C6H9NO4S (P21/c): calculated and measured properties

### Volume
| source | value | notes |
|---|---|---|
| r2SCAN+D3(BJ)-ATM | 9.54 Å³/atom | calculated |
| HSE06+D3 | 9.499 Å³/atom | calculated |
| rVV10 | 9.642 Å³/atom | calculated |
| r2SCAN+D3(BJ) | 9.481 Å³/atom | calculated |
| experiment | 9.61 Å³/atom | 163 K, diffraction |
| experiment | 9.81 Å³/atom | 223 K, diffraction |